Calculated properties

compound  space group  theory  remark  result  expt.
ordered Cs<sub>0.5</sub>Na<sub>0.5</sub>Cu<sub>3</sub>S<sub>2</sub>  P-1, #2  r²SCAN  -  calculated direct gap E<sub>g</sub>^dir 0.89 eV  -
zircon-type yttrium chromate(V)  -  r2SCAN+U  -  calculated direct gap E<sub>g</sub>^dir 0.62 eV  -
RbBi<sub>2</sub>F<sub>7</sub>  Cmm2, #35  HSE  -  calculated direct gap E<sub>g</sub>^dir 5.62 eV; density 5.64 g/cm³  -
Li4PrZnSb3  R3m  r2SCAN+rVV10  4f levels left out  calculated direct gap E<sub>g</sub>^dir 1.00 eV  -
cesium lithium molybdate (CsLiMoO<sub>4</sub>)  F-43m, #216  r2SCAN0  -  calculated direct gap E<sub>g</sub>^dir 7.19 eV; density 3.39 g/cm³  optical gap = 4.2 eV (single crystal, optical absorption edge)
lithium beryllium phosphate (LiBePO<sub>4</sub>)  Pc, #7  HSE  -  calculated direct gap E<sub>g</sub>^dir 8.48 eV  -
KF  Fm-3m  HSE  -  calculated direct gap E<sub>g</sub>^dir 8.10 eV; density 2.49 g/cm³; energy above the lowest-energy combination of other phases -583 meV atom⁻¹  band gap = 10.7 eV (rocksalt), density = 2.48 g/cm³ (carobbiite)
Li4IrO4  Pmmm  HSE  -  calculated direct gap E<sub>g</sub>^dir 1.55 eV; density 4.94 g/cm³  -
Zr2Br5Cl  Amm2  HSE  -  calculated direct gap E<sub>g</sub>^dir 1.07 eV  -
MnWO4  P2/c  r2SCAN+rVV10  -  calculated direct gap E<sub>g</sub>^dir 1.88 eV  -
BeAlAsTe  P3m1  HSE  -  calculated direct gap E<sub>g</sub>^dir 2.56 eV  -
chalcopyrite lithium gallium selenide  -  HSE  -  calculated direct gap E<sub>g</sub>^dir 3.06 eV  band gap = 3.4 eV (powder, optical band gap)
KTlNi<sub>2</sub>Cl<sub>6</sub>  Fm-3m, #225  HSE  -  calculated direct gap E<sub>g</sub>^dir 3.17 eV  -
RaPtI6  R-3  HSE  -  calculated direct gap E<sub>g</sub>^dir 1.49 eV  -
Ba<sub>2</sub>HfOF<sub>6</sub>  Cmcm, #63  r²SCAN  -  calculated direct gap E<sub>g</sub>^dir 3.48 eV  -
delafossite CuRhO2  R-3m  HSE  -  calculated direct gap E<sub>g</sub>^dir 3.01 eV  -
K2Ag(CN)2  I4/mmm  r²SCAN  -  calculated direct gap E<sub>g</sub>^dir 0.45 eV  -
nickel ferrite (NiFe<sub>2</sub>O<sub>4</sub>)  Pmma, #51  r2SCAN+U  -  calculated direct gap E<sub>g</sub>^dir 2.04 eV  -
Ge<sub>3</sub>VO<sub>7</sub>(OH)  Pm, #6  HSE  -  calculated direct gap E<sub>g</sub>^dir 2.85 eV  -
ordered Hf<sub>0.5</sub>Zr<sub>0.5</sub>O<sub>2</sub>  P-4m2, #115  HSE  -  calculated direct gap E<sub>g</sub>^dir 6.04 eV  -
Li<sub>10</sub>Co<sub>2</sub>O<sub>7</sub>  I-4m2, #119  r²SCAN  -  calculated direct gap E<sub>g</sub>^dir 1.59 eV  -
ZnIn<sub>2</sub>SiP<sub>4</sub>  I-42m, #121  r2SCAN+rVV10  -  calculated direct gap E<sub>g</sub>^dir 1.89 eV  -
NaCu<sub>2</sub>O<sub>2</sub>  Pnma, #62  HSE  -  calculated direct gap E<sub>g</sub>^dir 2.77 eV  -
Na2ZrF6  P-31m  GGA-PBE  -  calculated direct gap E<sub>g</sub>^dir 7.03 eV  -
Rb<sub>2</sub>PdTe  Cmcm, #63  HSE  -  calculated direct gap E<sub>g</sub>^dir 1.83 eV; density 4.72 g/cm³  -
Pb<sub>3</sub>IF<sub>5</sub>  Pmn2<sub>1</sub>, #31  GGA-PBE  -  calculated direct gap E<sub>g</sub>^dir 2.87 eV  -
Au2V2F15  P-1  r2SCAN+U  -  calculated direct gap E<sub>g</sub>^dir 0.98 eV  -
SrCoScO5  C2/c  r2SCAN+U  -  calculated direct gap E<sub>g</sub>^dir 0.22 eV  -
aluminum arsenate (AlAsO<sub>4</sub>)  P2<sub>1</sub>/c, #14  GGA-PBE  -  calculated direct gap E<sub>g</sub>^dir 1.56 eV  -
TlLuS<sub>2</sub>  R-3m, #166  HSE  -  calculated direct gap E<sub>g</sub>^dir 3.23 eV  -
CuAlTeS  Pnma  GGA-PBE  -  calculated direct gap E<sub>g</sub>^dir 1.77 eV  -
Mg<sub>3</sub>FeH<sub>6</sub>  P6<sub>3</sub>/mmc, #194  HSE  -  calculated direct gap E<sub>g</sub>^dir 1.60 eV  -